crystal	symmetry	system	method	remark	result	lab value
CoNbSi	F-43m	-	AM05	-	atomic volume 14.4 Å³/atom	-
Zr2HfY3P6	C2/m	-	GGA-PBEsol	-	density of states within about 0.4 eV of the Fermi energy 0.358 states/eV per atom; VRH shear modulus G 72.03 GPa; E_Hill 179.8 GPa; highest zone-center phonon frequency of the computed cell 346.8 1/cm; alloy formation enthalpy from the R-3m parent compounds YHfP2 and YZrP2 -0.34 meV/atom; ν (Hill average) 0.248	-
ZnSeF	C2	+1.6% biaxial strain in the (001) plane	DD-RSH-CAM	-	computed VBM–CBM gap 3.93 eV	-
lanthanum trialuminide (LaAl3)	R-3m	-	HISS+SOC	-	computed VBM–CBM gap 0.00 eV	-
LiNbIrGa	F-43m	-	GGA-PBEsol	doubtful	ε_∞ (isotropic average) 24.13; Tr(κ_L)/3 at 300 K 19.98 W/mK; average κ_L at 300 K (isotopically pure) 20.56 W/mK; directionally averaged long-wavelength refractive index 4.912	-
SnInZr4N2	P-6m2	-	HSE	-	frequency of the lowest Γ-point optical mode (negative values denote imaginary frequencies) 66.08 1/cm	-
Al2NiAgTi2	P-6m2	-	r²SCAN	-	crystallographic density D_x 5.786 g/cm3; avg. NN distance r_NN 2.552 Å; lattice constant a 4.346 Å; c-axis lattice parameter 5.549 Å; Ag-site bond length averaged over the 11 nearest neighbours 2.771 Å	-
K2RbNaOI2	I4mm	-	GGA-PBEsol	-	frequency of the lowest Γ-point optical mode (negative values denote imaginary frequencies) 23.04 1/cm	-
In2SeMoO8	Cmmm	-	PBEsol+DMFT	-	largest long-lived d-shell local moment in the paramagnetic state 0.109 μB; maximum short-time (τ = 0) d-shell moment 1.563 μB; quasiparticle mass renormalization 1.075	-
NiCuV	P-6m2	-	vdW-DF	-	ΔE_f 0.04 eV/atom	-
BaAu2In2	I4/mmm	-	PET-OMAD-S (machine-learned potential)	without LO-TO splitting	top zone-centre optical mode 138 1/cm	-
In2Sn2STe4	P-3m1	-	rVV10	-	density of states within about 0.2 eV of the Fermi energy 0.219 states/eV per atom; elastic tensor component C11 57.06 GPa; elastic tensor component C12 35.37 GPa; elastic tensor component C13 24.60 GPa; elastic tensor component C33 41.41 GPa; elastic tensor component C44 1.70 GPa	-
W2Se3Te	P3m1	+3% biaxial strain in the (0001) plane	DFT-LDA	-	atomic volume 21.7 Å³/atom	-
HgBeS2	Cm	-	HSE	-	computed minimum direct band gap 2.116 eV	-
InScO3	Pnma	-	r²SCAN	-	atomic volume 11.9 Å³/atom	-
Ga2InAlAs3Sb	Amm2	+3% biaxial strain in the (001) plane	r²SCAN+SOC	-	atomic volume 26.5 Å³/atom	-
AlIn5P4As2	P3m1	-	PET-OMat-S (machine-learned potential)	-	VRH shear modulus G 30.40 GPa; E_Hill 77.50 GPa; elastic tensor component C11 102.5 GPa; elastic tensor component C12 37.19 GPa; elastic tensor component C13 30.39 GPa; elastic tensor component C33 115.4 GPa	-
wurtzite magnesium telluride	P63mc	-	GW (G0W0 from HSE06)	-	computed minimum direct band gap 4.156 eV	band gap 3.49 eV (β, wurtzite, direct)
BeGaAlTe4	I-4	+0.8% biaxial strain in the (001) plane	GGA-PBEsol	without LO-TO splitting	top zone-centre optical mode 460 1/cm	-
orthorhombic GeS	Pnma	-	DFT-LDA	doubtful: it relaxed to a cell whose proportions differ from the given one's by over 8%	computed minimum direct band gap 0.996 eV	smallest direct gap 1.6 eV (single crystal, room-temperature absorption)
SnSi3O8	Cmmm	-	r²SCAN	-	computed VBM–CBM gap 4.35 eV	-
Hf4InGa	C2/m	-	GGA-PBEsol	-	ΔE_f -0.26 eV/atom	-
ordered Mg0.75Hg0.25Se	Cmmm	-	SevenNet-0 (machine-learned potential)	without LO-TO splitting	top zone-centre optical mode 254 1/cm	-
Lu2SrS4	Fd-3m	-	SOGGA	doubtful	hole effective mass (harmonic mean over directions) 0.954 mₑ	-
AlGaIn2As4	P3m1	-	GFN1-xTB (tight binding)	-	atomic volume 24.7 Å³/atom	-
SnAl2Te	I-42d	-	r²SCAN	-	atomic volume 30.3 Å³/atom	-
Al2InBaGe	Imm2	-	GGA-PBEsol	-	density of states within about 0.2 eV of the Fermi energy 0.372 states/eV per atom; orientationally averaged unscreened plasma frequency 4.181 eV; direction-averaged ρλ 21.13 10⁻¹⁶ Ω m²	-
PtTi3S4Se2Te2	P1	-	PET-OMat-S+D3(BJ) (machine-learned potential)	-	ΔE_f -0.96 eV/atom	-
InAlRaTe4	I222	+1.2% uniaxial strain along [100]	r²SCAN+rVV10	-	atomic volume 37.9 Å³/atom	-
Ba4N2FI	R-3m	-	HSE	-	computed minimum direct band gap 1.951 eV; hole effective mass (harmonic mean over directions) 2.248 mₑ; VRH shear modulus G 20.24 GPa; E_Hill 52.48 GPa; elastic tensor component C11 73.13 GPa; elastic tensor component C12 32.03 GPa	-
IrV8	I4/mmm	-	MACE-MPA-0 (machine-learned potential)	-	frequency of the lowest Γ-point optical mode (negative values denote imaginary frequencies) 119.6 1/cm	-
AlGaSe4	P1	-	r²SCAN+D4	doubtful: it includes the strain energy of another functional's geometry	alloy formation enthalpy from the P-1 parent compounds GaSe2 and AlSe2 1.715 meV/atom	-